Formula	Space group	Case	measured	Functional	Remark	Result
ScSb2O4Cl	P4/mmm	-	-	HSE	-	theoretical smallest direct gap 2.466 eV
Rb3SeO4H	P-43m, No. 215	cell parameters taken from Cs3SeO4H	-	revM06	-	theoretical smallest direct gap 6.036 eV
FeSi-type AlPd	-	(001) biaxial strain, ε = +1%	unstrained AlPd (rhombohedral, R-3): density 7.75 g/cm³ (298 K, X-ray density, X-ray diffraction)	r²SCAN	-	density 7.610 g/cm³; mean distance to the nearest neighbour 2.564 Å; shortest distance from Al to its first shell of neighbours 2.564 Å; longest distance from Al to its first shell of neighbours 2.674 Å; strain normal to the (001) plane -0.839 %
potassium zinc gold selenide KZnAuSe2	Cmme, No. 67	-	-	PET-OMat-S+D3(BJ) (machine-learned potential)	-	energy of formation -0.7 eV/atom
K2Ba2AsP	P-4m2	-	-	r²SCAN	-	volume 38 Å³/atom
intermetallic TiTaWPt	F-43m, No. 216	-	-	HSE	-	theoretical band gap 0.0 eV
intermetallic PtIr2Cu3	P-6m2, No. 187	(0001) biaxial strain, ε = +1.5%	-	optB88-vdW	-	volume 14 Å³/atom
rubidium lithium rhodium bromide Rb2LiRhBr6	P-3m1, No. 164	uniaxial strain ε = +1% along [11-20]	-	TASK	-	theoretical smallest direct gap 1.939 eV
ordered PbS0.4Se0.4Te0.2	R3m, No. 160	under uniaxial strain of +2% in the [0001] direction, other dimensions fixed	-	GGA-PBEsol	-	energy relative to the unstrained cell 2.646 meV/atom; uniaxial stress, positive in tension 1.491 GPa
gold lanthanum oxide AuLaO2	P21/m, No. 11	-	-	r²SCAN	-	highest zone-centre vibration of the computed cell 635.7 cm⁻¹
NaKHOCl	Pm, No. 6	-	-	LDA	doubtful: it includes the strain energy of another functional's geometry	energy of mixing from K2HOCl and Na2HOCl in the P21/m structure 8.254 meV/atom
In5NP2As2	R3m, No. 160	(0001) biaxial strain, ε = -1.6%	-	r²SCAN	-	energy relative to the unstrained cell 5.514 meV/atom; mean in-plane stress, positive in tension -2.287 GPa
tellurium(IV) oxide	Fdd2, No. 43	-	TeO2 (P41212): volume 14.70 Å³/atom (diffraction)	TM	-	volume 15 Å³/atom
ordered Mg0.25Zn0.5Cd0.25Te	Pm, No. 6	-	-	r²SCAN	-	static permittivity 10
LuGaCO	R-3m	-	-	GGA-PBEsol	-	lowest optical phonon at the zone centre (negative if imaginary) 64.99 cm⁻¹; mean electronic relative permittivity 8.266; long-wavelength refractive index (mean over directions) 2.875
intermetallic Fe2CoNi3	P2/m, No. 10	-	-	PET-OMat-S (machine-learned potential)	-	bulk modulus 178 GPa
Ba3SrAsBiO	Imm2, No. 44	-	-	HSE	-	mean distance from Ba to its nearest neighbour 2.828 Å
intermetallic Rh2Ni2Mg3In	Fmmm, No. 69	-	-	PET-MAD-S 1.6 (machine-learned potential)	without LO-TO splitting	top optical phonon 334 cm-1
In7As4Sb3	R3m, No. 160	-	-	r²SCAN	metallic, and in good metals electrons carry most of the heat; the lattice part leaves out scattering by electrons, so may be too high	lowest optical phonon at the zone centre (negative if imaginary) 22.28 cm⁻¹; mean lattice thermal conductivity at 300 K 10.17 W/(m K); lattice thermal conductivity across the c axis at 300 K 10.89 W/(m K); mean lattice thermal conductivity at 300 K with a single isotope of each element 10.21 W/(m K)
Sc4SbTe4	C2/m, No. 12	uniaxial strain ε = -3% along [001]	-	LDA	-	volume 25 Å³/atom
ordered Sr0.75Ca0.25Br2	I4/mmm, No. 139	-	-	WC	-	lowest optical phonon at the zone centre (negative if imaginary) 39.64 cm⁻¹
LuGeTe3	P-31m, No. 162	-	-	r2SCAN+D3(BJ)	-	lowest optical phonon at the zone centre (negative if imaginary) 39.51 cm⁻¹
FeNi4	Immm	-	-	GGA-PBEsol	-	volume 11 Å³/atom
tin ruthenium germanide SnRuGe	F-43m, No. 216	-	-	GGA-PBEsol	-	elastic constant C44 9.59 GPa; Drude plasma energy (mean over directions) 5.319 eV; resistivity times mean free path, ρλ (mean over directions) 9.140 10⁻¹⁶ Ω m²; Poisson's ratio (Hill average) 0.454; longitudinal speed of sound in a polycrystal 4.146 km/s; transverse speed of sound in a polycrystal 1.205 km/s